cubic WGeO4 [P213]
functional: r2SCAN+rVV10
formation energy: -1.89 eV per atom

alpha-CsPbBr3
functional: DFT (r2SCAN)
computed band gap: 2.03 eV

orthorhombic Ba3HfTi2O9 [Amm2], -1% [001] uniaxial strain
functional: MACE-MPA-0 (machine-learned potential)
energy relative to the unstrained cell: 0.731 meV/atom
uniaxial stress, positive in tension: -1.739 GPa

tetragonal SiIn [I-4m2]
functional: PET-OMAD-S (machine-learned potential)
volume: 20.7 Å³ per atom

rhombohedral HgZnSTe [R3m]
functional: DFT (r2SCAN)
formation energy: -0.36 eV per atom

Re2S3Se [P3m1], on the lattice of W2S3Se
functional: rev-vdW-DF2
density of states within about 0.2 eV of the Fermi level: 0.840 states/eV per atom
spin polarisation near the Fermi level: 9.18 %
largest spin moment on one atom: 0.233 μB

2H-WTe2
functional: PBE0
computed band gap: 1.87 eV
experimental value: WTe2 (1T', 6-layer polytype): band gap 0.06 eV (quantum spin Hall monolayer on bilayer graphene/6H-SiC, ARPES)

hexagonal MgLaTl [P-62m], -1.6% [11-20] uniaxial strain
functional: DFT (PBEsol)
volume: 27.4 Å³ per atom
experimental value: unstrained MgLaTl (P-62m): volume 28.07 Å³/atom (diffraction)

tetragonal MgCdSn2P4 [I-4]
functional: DFT (PBEsol)
electron effective mass: 0.09 electron masses

rock salt ZrN, under biaxial strain of -1% in the (001) plane
functional: DFT-LDA
lowest optical phonon at the zone centre (negative if imaginary): 503.4 cm⁻¹

tetragonal KLaSn2O6 [P4/mmm]
functional: HSE06@PBE
computed band gap: 2.71 eV

δ-ZrH2 [Fm-3m]
functional: DFT (PBEsol)
remark: without LO-TO splitting
highest zone-center phonon: 1228 cm⁻¹

L12 Fe3Al
functional: DFT (PBE)
volume: 12.2 Å³ per atom

CsRbSnI6 [F-43m], -1.5% biaxial strain in the (111) plane
functional: DFT (PBEsol)
volume: 41.4 Å³ per atom

tetragonal NaLaVO4 [I4mm], ferromagnetically ordered
functional: DFT (PBE)
volume: 12.6 Å³ per atom

tetragonal Sr2HfNbO6 [P4/mmm]
functional: MACE-MPA-0 (machine-learned potential)
remark: without LO-TO splitting
highest zone-center phonon: 709 cm⁻¹

LiSbS2 [R-3m], +1% uniaxial strain along [11-20]
functional: PBE+D2
computed band gap: 0.94 eV

monoclinic BiTaBr8 [P2/m]
functional: optB88-vdW
hole mass (harmonic mean over directions): 0.826 m_e
shear modulus (Hill average): 9.18 GPa
Young's modulus (Hill average): 23.88 GPa
Poisson's ratio (Hill average): 0.301

tetragonal Ni6GaSi [P4/mmm], uniaxially strained by +2% along [110], zero transverse strain
functional: DFT-LDA
mean distance to the nearest neighbour: 2.429 Å
shortest distance from Ga to its first shell of neighbours: 2.449 Å
longest distance from Ga to its first shell of neighbours: 2.499 Å

tetragonal BaAl2TiO6 [I-42m]
functional: MACE-MPA-0+D3(BJ) (machine-learned potential)
remark: without LO-TO splitting
highest zone-center phonon: 746 cm⁻¹

S [P3221], -0.75% biaxial strain in the (0001) plane
functional: PET-OMAD-S+D3(BJ) (machine-learned potential)
lowest optical phonon at the zone centre (negative if imaginary): 37.79 cm⁻¹

NiWO4 [P2/c]
functional: revPBE
magnetic moment: 0.33 μB per atom

rock salt CsF [Fm-3m]
functional: DFT (PBEsol)
volume: 26.4 Å³ per atom
experimental value: volume 27.11 Å³/atom (diffraction)

monoclinic SnSiO4 [Cc], +2.4% [010] uniaxial strain
functional: HSE06@PBE
computed smallest direct gap: 5.080 eV

PbGeAs2 [R3m]
functional: DFT (PBEsol)
formation energy: 0.20 eV per atom

monoclinic PtPd3SiGe3 [Pm]
functional: MACE-MPA-0 (machine-learned potential)
shear modulus (Hill average): 44.23 GPa
Young's modulus (Hill average): 118.6 GPa

InGaPAs [P-4m2], +0.75% biaxial strain in the (001) plane
functional: DFT (PBEsol)
strain normal to the (001) plane: -0.754 %

diopside (CaMgSi2O6), -1.5% [010] uniaxial strain
functional: PBE0@PBE
computed smallest direct gap: 7.588 eV

monoclinic GeSiO4 [P21], pressurized to 4 GPa
functional: CHGNet 0.3.0 (machine-learned potential)
volume: 13.9 Å³ per atom

Cd7Ge [P4/mmm]
functional: DFT (PBEsol)
density of states within about 0.2 eV of the Fermi level: 0.389 states/eV per atom

c-HfO2
functional: DFT (PBEsol)
formation energy: -3.62 eV per atom
experimental value: HfO2 (monoclinic, P21/c): formation enthalpy -1113 kJ/mol (298 K)

rhombohedral CSi7 [R3]
functional: DFT (PBE)
density of states within about 0.2 eV of the Fermi level: 0.131 states/eV per atom